Calculated properties

| crystal | space group | case | method | remark | theoretical band gap [eV] | measured |
|---|---|---|---|---|---|---|
| hexagonal MnNBr | P-6m2, hexagonal | - | DFT-r2SCAN | not the ground state | 0.77 | - |
| rhombohedral K4ZnP2 | R-3m, rhombohedral | - | HSE06@PBE | - | 1.55 | - |
| AuCuSn2 | P3m1 | -1.2% biaxial strain in the (0001) plane | r2SCAN+D3(BJ) | - | 0.00 | - |
| NbNBr | Pmn21 | +1.5% uniaxial strain along [100], other dimensions held | DFT (LDA) | - | 0.00 | - |
| monoclinic Co4HfZrSi4 | C2/m, monoclinic | +0.75% (100) biaxial strain | DFT-PBEsol | - | 0.00 | - |
| Li2SbNbO6 | R-3 | - | PW91 | - | 2.88 | - |
| tetragonal MgSnO2 | P4mm, tetragonal | under 2 GPa pressure | PBE+D3 | - | 1.17 | - |
| HfS2 (hafnium disulphide) | - | isolated sheet | DFT (LDA) | - | 1.02 | - |
| cubic AlN (aluminium nitride) | F-43m, cubic | - | GW (G0W0 from PBE) | - | 4.63 | band gap = 5.34 eV (zincblende) |
| cubic perovskite lead titanium oxide | - | starting from the Pm-3m structure | DFT-PBE | - | 1.64 | - |
| orthorhombic Pb4SSe3 | Imma, orthorhombic | - | DFT-HSE06 | - | 0.73 | - |
| trigonal Mg2CdZn3Se6 | P3m1, trigonal | +0.5% (11-20) biaxial strain | PBE0@PBE | - | 2.74 | - |
| monoclinic ZrTiSe4 | P2/m, monoclinic | +1.5% equibiaxial strain in (100), other strain components zero | DFT-PBEsol | - | 0.00 | - |
| HfNbAlC | P-6m2 | P-6m2 order with 33% unlike pairs | DFT-PBE | - | 0.00 | - |
| zinc-blende boron monophosphide | F-43m, cubic | - | DFT-HSE06 | - | 2.15 | band gap = 2.2 eV (powder, optical spectroscopy) |
| trigonal ScInAl2N4 | P3m1, trigonal | - | GW (G0W0 from PBE) | - | 2.54 | - |
| NbP | P63/mmc | - | DFT-r2SCAN | - | 0.00 | NbP (non-centrosymmetric tetragonal, I41md): band gap = 0 eV (metallic, no gap) |
| cubic perovskite lead metastannate | - | - | TASK | - | 2.55 | PbSnO3 (Fd-3m): band gap = 2.8 eV (powder, UV-vis diffuse reflectance) |
| orthorhombic AlGa5N6 | Amm2, orthorhombic | under 1 GPa pressure | PBE0@PBE | - | 3.22 | - |
| tetragonal PbRuO3 | I4/mcm, tetragonal | - | LAK | - | 0.00 | - |
| trigonal MgHg3Zn2S6 | P3m1, trigonal | - | DFT-r2SCAN | - | 0.68 | - |
| monoclinic Ti4V3N7 | C2/m, monoclinic | +2% [100] uniaxial strain | DFT-PBEsol | - | 0.00 | - |
| tetragonal Li2Fe2PAs | P4mm, tetragonal | - | revPBE | - | 0.00 | - |
| tetragonal MnFeP | P4/nmm, tetragonal | - | DFT (LDA) | - | 0.00 | - |
| rutile germanium oxide | - | - | MS2 | - | 1.47 | band gap = 4.68 eV (rutile, 10 K, optical absorption) |
| tetragonal YTaO4 (yttrium orthotantalate) | P-4m2, tetragonal | under 4.5 GPa pressure | HSE06@PBE | - | 4.32 | YTaO4 (phase not stated) at ambient pressure: optical gap = 5.2 eV (luminescence excitation spectrum) |
| orthorhombic Ta2O5 (tantalum(V) oxide) | Cmmm, orthorhombic | +1.6% [100] uniaxial strain | HSE06@PBE | - | 3.92 | Ta2O5 (phase not stated): band gap = 4.0 eV (n-type) |
| rhombohedral Hg2STe | R3m, rhombohedral | -0.75% [11-20] uniaxial strain | DFT-PBEsol | - | 0.00 | - |
| Zn3SSe2 | P3m1 | - | DFT-r2SCAN | - | 1.80 | - |
| tetragonal CuIn5Se8 | P-42m, tetragonal | +2% equibiaxial strain in (001), other strain components zero | DFT-PBEsol | doubtful: the gap is so narrow that the bands may be crossed or inverted | 0.11 | CuIn5Se8 (P-42m): band gap = 1.32 eV (film) |
| hexagonal MoVS4 | P-6m2, hexagonal | - | LAK | - | 0.00 | - |
| rhombohedral Ti3FeSi4 | R3, rhombohedral | constrained to the Mn3FeSi4 lattice | optB88-vdW | - | 0.00 | - |